K4Nb6O17 (space group Pna2_1); HSEsol; average volume per atom: 15 Å³/atom; vs measured: volume 15.55 Å³/atom (diffraction)
Bi12GeO20 (space group I23); PBE+D3; isotropic modulus of rigidity: 33.5 GPa; effective isotropic Young modulus Y: 84.7 GPa; aggregate Poisson's ratio: 0.262; elastic tensor component C11: 122 GPa; elastic tensor component C12: 27.6 GPa; elastic tensor component C13: 27.6 GPa; vs measured: shear modulus 32 GPa, Young's modulus 82 GPa, Poisson's ratio 0.216 (cubic, single crystal, 295 K, Hill average of single-crystal constants, adiabatic, resonance), C11 128 GPa (single crystal, constant electric field), C12 30.5 GPa (single crystal, 300 K)
TeCl4 (space group C2/c); HSE06 (remark: it relaxed far from the starting structure); length of lattice vector a: 18.637 Å; lattice constant b: 10.575 Å; cell parameter along the c axis: 17.460 Å; β angle: 113.90 °
EuSe2 (space group I4/mcm); r²SCAN+D3; total magnetic moment per atom: 2.3 Bohr magnetons per atom; vs measured: saturation moment per atom 2.333 μB (tetragonal, single crystal, in a saturating field, 2 K, isothermal magnetisation)
antifluorite Rb2S, based on the r²SCAN-rVV10 crystal structure; AFQMC; cohesive energy (Ec): 2.77 eV/atom; vs measured: cohesive energy 191.1 kcal/mol (experimental atomization energy per formula unit)
VCo3 (space group P6_3/mmc); r2SCAN; spin magnetic moment of V: 1.21 Bohr magnetons; spin magnetic moment of Co: 1.20 Bohr magnetons
bismuthinite (Bi2S3) (space group Pnma); HSE06; average volume per atom: 26 Å³/atom; vs measured: volume 24.91 Å³/atom (diffraction)
antifluorite Mg2Pb; OFR2; isotropic modulus of rigidity: 31.7 GPa; effective isotropic Young modulus Y: 75.5 GPa; aggregate Poisson's ratio: 0.190; elastic tensor component C11: 75.8 GPa; elastic tensor component C12: 23.0 GPa; elastic tensor component C13: 23.0 GPa; vs measured: shear modulus 28.3 GPa, Young's modulus 68.2 GPa, Poisson's ratio 0.21, C11 71.7 GPa, C12 22.1 GPa
cubic ZrO2 (space group Fm-3m); revTPSS (remark: without LO-TO splitting); ω_max(Γ): 562 cm⁻¹; vs measured: ZrO2 (monoclinic, P21/c): highest zone-centre phonon 757 cm⁻¹ (highest Raman-active mode, Raman spectroscopy)
SrBi2O6 (space group P-31m); LAK; ΔHf: -1.4 eV/atom
GaBr3 (space group P21/c); revTPSS (remark: it relaxed far from the starting structure); ΔHf: -0.9 eV/atom; vs measured: GaBr3 (phase not stated): formation enthalpy -92.4 kcal/mol, or -1 eV/atom (298 K)
CsCuS6 (space group P-1), based on the r²SCAN-rVV10 crystal structure; HISS; computed energy band gap: 2.3 eV; vs measured: band gap 2.2 eV